Computed values

With DFT (PBE), we obtain for monoclinic LiYO2 (-2.4% biaxial strain in the (001) plane) an average volume per atom of 13 Å³ per atom. Measurements on unstrained LiYO2 (P21/c) find a volume of 12.87 Å³/atom (diffraction). With rigid-ion Morse (force field), we obtain for SrCaTi2O6 (I-42m) (-1.5% biaxial strain in the (001) plane) an average volume per atom of 12 Å³ per atom. With rSCAN, we obtain for Sr3WO6 (R-3, no. 148) an electron effective mass of 1.38 m0. With PBE+U, we obtain for KTl2CrO3 (Pnma) an average volume per atom of 20 Å³ per atom.